{"compound": "CaTl2PbBr6", "space_group": "R3, #146", "method": "SevenNet-0 (machine-learned potential)", "G_Hill [GPa]": 5.37, "Young's modulus (Voigt–Reuss–Hill average) [GPa]": 14.70, "C11 [GPa]": 29.41, "C12 [GPa]": 20.67, "C13 [GPa]": 14.95, "C33 [GPa]": 18.95}
{"compound": "MgCd2ZnTe4", "space_group": "Pmm2, #25", "system": "neutral Mg vacancy, 32-atom supercell, elemental reference states", "method": "PBEsol", "energy of formation [eV]": 3.43}
{"compound": "Hf2PdP2", "space_group": "P6_3/mmc, #194", "system": "(10-10) slab, thickness t = 13.5 Å", "method": "r2SCAN", "E_surf [J/m^2]": 1.94}
{"compound": "LaAuSb", "space_group": "P6_3/mmc, #194", "system": "Pb atom occupying a Sb lattice site, sublattice concentration 1/12", "method": "r²SCAN+rVV10", "computed occupied-unoccupied gap [eV]": 0.000}
{"compound": "La2GaAl2Ge", "space_group": "P-6m2, #187", "system": "(11-20) slab, thickness t = 6.5 Å", "method": "r2SCAN", "vacuum work function [eV]": 3.75}
{"compound": "fergusonite LuNbO4", "space_group": "C2/c", "system": "Ru substituting for Nb, 12.5% Ru", "method": "PBEsol+DMFT", "highest long-lived on-site d-electron moment in the paramagnetic (PM) phase [Bohr magnetons]": 0.782, "largest instantaneous d-shell moment m_inst [Bohr magnetons]": 1.567}
{"compound": "VSn2TaTe2Se6", "space_group": "Pm, #6", "method": "HSE06+D3(BJ)", "magnetization M [Bohr magnetons per atom]": 0.18}
{"compound": "Y2ZnSn", "space_group": "P21/m", "method": "HSE06", "remark": "doubtful: it includes the strain energy of another functional's geometry", "formation energy from the elements [eV atom⁻¹]": -0.66}
{"compound": "MgCd4S2Se3", "space_group": "Cm, #8", "system": "Cl atom occupying a S lattice site (next to 4 Cd), sublattice concentration 1/6", "method": "PET-OMAD-S+D3(BJ) (machine-learned potential)", "energy of substitution [eV]": 0.31}
{"compound": "ordered Ga0.4Al0.6P", "space_group": "C2, #5", "method": "GW (G0W0@r²SCAN)", "computed smallest direct gap [eV]": 2.796}
{"compound": "rock-salt LaTe", "space_group": "Fm-3m", "experiment": "bulk modulus = 60.6 GPa", "method": "PBEsol", "bulk modulus K [GPa]": 62}
{"compound": "cotunnite-type CaF2", "system": "Gd atom occupying a Ca lattice site, sublattice concentration 1/8", "method": "r2SCAN", "remark": "doubtful", "net spin magnetization integrated over the cell [Bohr magnetons]": 6.183, "maximum atom-resolved spin moment [Bohr magnetons]": 6.243}
{"compound": "Au5Ga2Sn2", "space_group": "P-1", "method": "optPBE-vdW", "near-Fermi-level density of states (DOS, window half-width ≈ 0.4 eV) [states/eV per atom]": 0.363}
{"compound": "AsAgSe2", "space_group": "R-3m, #166", "experiment": "volume = 22.54 Å³/atom (diffraction)", "method": "PET-OMat-S (machine-learned potential)", "V/N [Å3/atom]": 21.8}
{"compound": "CsI4", "space_group": "P2_1/c, #14", "system": "(001) slab, thickness t = 15.3 Å", "method": "PBEsol", "computed smallest direct gap [eV]": 1.767}
{"compound": "Sn6S2SeTe3", "space_group": "C2/m", "system": "(010) surface, 12.9 Å film", "method": "HISS", "computed electronic band gap [eV]": 1.12}
{"compound": "La4ZnAl2", "space_group": "R-3m", "system": "(10-11) surface, 8.9 Å film", "method": "mBEEF", "remark": "doubtful: it includes the strain energy of another functional's geometry", "E_surf [J/m^2]": 0.85}
{"compound": "Sc7MoN8", "space_group": "P4/mmm", "system": "far pair", "method": "HSE06", "near-Fermi-level density of states (DOS, window half-width ≈ 0.4 eV) [states/eV per atom]": 0.152}
{"compound": "Be2Sn2PAs3", "space_group": "C2", "method": "optB86b-vdW", "remark": "doubtful: it includes the strain energy of another functional's geometry", "formation energy from the elements [eV atom⁻¹]": -0.20}
{"compound": "Cr", "space_group": "Pm-3n, #223", "system": "Lu substitutional (14-fold site), Lu doping level: 6.25%", "method": "r2SCAN", "near-Fermi-level density of states (DOS, window half-width ≈ 0.4 eV) [states/eV per atom]": 0.859}
{"compound": "TiTaWAl", "space_group": "P4mm, #99", "system": "(110) slab, thickness t = 4.6 Å", "method": "r²SCAN+SOC", "E_surf [J/m^2]": 2.41}
{"compound": "Ta2CN", "space_group": "P-6m2, #187", "system": "(11-20) slab, thickness t = 4.5 Å", "method": "r²SCAN+SOC", "vacuum work function [eV]": 4.22}
{"compound": "B2 RuAl", "system": "Gd atom occupying a Ru lattice site, Gd doping level: 25%", "method": "PBEsol+DMFT", "highest long-lived on-site d-electron moment in the paramagnetic (PM) phase [Bohr magnetons]": 0.075, "largest instantaneous d-shell moment m_inst [Bohr magnetons]": 1.442}
{"compound": "BaRhPdSb2", "space_group": "P4/nmm, #129", "system": "(100) slab, thickness t = 4.7 Å", "method": "r²SCAN+D3(BJ)+SOC", "near-Fermi-level density of states (DOS, window half-width ≈ 0.2 eV) [states/eV per atom]": 0.526}